First-principles data

With PBEsol, we obtain for Ta2MoCN2 in P3m1 a V/N of 10.5 Å^3/atom.
With r²SCAN+rVV10, we obtain for Cs8Ga27Sb19 in R3 a V/N of 28.2 Å^3/atom.
Calculations on tetragonal SnCdAg₂Se₄ in I4̄ with r2SCAN yield a V/N of 28.1 Å^3/atom.
Calculations on Tm3S2 in R-3m with r2SCAN yield a V/N of 22.6 Å^3/atom.
With r2SCAN, we obtain for cubic Bi₄Ni₂Mn₅ in F4̄3m a V/N of 20.3 Å^3/atom.
With r2SCAN, we obtain for BaCa2 in Fd-3m a V/N of 53.4 Å^3/atom.
With r2SCAN, we obtain for L21 SnPt₂Sc a V/N of 17.7 Å^3/atom. Experiment gives it a volume of 17.28 Å³/atom (diffraction).
Calculations on rhombohedral Mg₃N in R3̄c with PBEsol yield a V/N of 18.1 Å^3/atom.
Calculations on CrWO5 in P4/n with r²SCAN+U yield a V/N of 12.7 Å^3/atom.
With r2SCAN, we obtain for Y5As4Se in I4/m a V/N of 24.5 Å^3/atom.
With HSE06, we obtain for orthorhombic ZnTlKSiTe₄ in I222 a V/N of 31.8 Å^3/atom.
Calculations on trigonal Be₂TaC₂ in P3̄m1 with r2SCAN yield a V/N of 8.6 Å^3/atom.